Calculated properties

At the r2SCAN level, B1 silver monofluoride (without spin polarization) shows a ΔEf of -1.14 eV/atom. In experiments on AgF (Fm-3m), the formation enthalpy is -205 kJ/mol (at 298 K, from a thermochemical table).

According to r2SCAN, copper iridium oxide (Cu3Ir4O12) (#204) has a ΔEf of -0.79 eV/atom.

According to r2SCAN+rVV10, indium bismuth telluride (In4BiTe2) (#141) has a ΔEf of -0.14 eV/atom.

At the HSE06 level, CsLaW2O8 (cesium lanthanum double tungstate) (#126) shows a ΔEf of -2.58 eV/atom.

According to r2SCAN+rVV10, RbGdHgS3 (Cmcm) has a ΔEf of -1.49 eV/atom.

According to r2SCAN+rVV10, thallium indium gallium telluride (Tl2InGaTe4) (#121) has a ΔEf of -0.46 eV/atom.

At the r2SCAN level, B6C (R-3m) shows a ΔEf of -0.04 eV/atom.

According to r2SCAN, Sc3SbO7 (#20) has a ΔEf of -3.10 eV/atom.

At the r2SCAN level, the Li-Pd-Ga compound Li4Pd3Ga (#229) shows a ΔEf of -0.41 eV/atom.

According to r2SCAN, sodium barium mercury oxide (Na2BaHg2O4) (#125) has a ΔEf of -1.26 eV/atom.

At the r2SCAN level, barium magnesium germanide (Ba2Mg6Ge3) (#189) shows a ΔEf of -0.41 eV/atom.

According to r2SCAN+U, titanium osmium niobium oxide (Ti5OsNb18O36) (#143) has a ΔEf of -2.71 eV/atom.

According to r2SCAN, hafnium germanide (Hf2Ge) (#140) has a ΔEf of -0.72 eV/atom.

According to r2SCAN, Mn5Co3 (P4/mmm) has a ΔEf of -0.14 eV/atom.

At the r2SCAN level, ZnBe2Te3 (Cc) shows a ΔEf of -0.49 eV/atom.

At the r2SCAN level, Zr35Ti36CoAl36 (R-3m) shows a ΔEf of -0.35 eV/atom.

At the r2SCAN level, platinum bismuth antimonide (Pt2BiSb) (#187) shows a ΔEf of -0.34 eV/atom.

At the r2SCAN level, Tm2InTe (R-3m) shows a ΔEf of -0.95 eV/atom.

According to r2SCAN, the Sc-Mn compound ScMn2 (#63) has a ΔEf of -0.13 eV/atom.

According to r2SCAN, the Ho-Pd-Ga compound Ho4Pd10Ga21 (#12) has a ΔEf of -0.66 eV/atom.

According to r2SCANh, AlSb (aluminium antimonide) (#216) has a ΔEf of -0.31 eV/atom. Experiment gives it a formation enthalpy of -12.44 kcal/mol (sphalerite, 298 K, extrapolated from 800 K with constant ΔCp, solid-electrolyte emf).

According to r2SCAN, CoSi26C27 (#216) has a ΔEf of -0.21 eV/atom.

According to r2SCAN, Ga4TeSe3 (Cm) has a ΔEf of -0.62 eV/atom.

According to r2SCAN, strontium zinc molybdenum oxide (Sr2ZnMoO6) (#14) has a ΔEf of -2.60 eV/atom.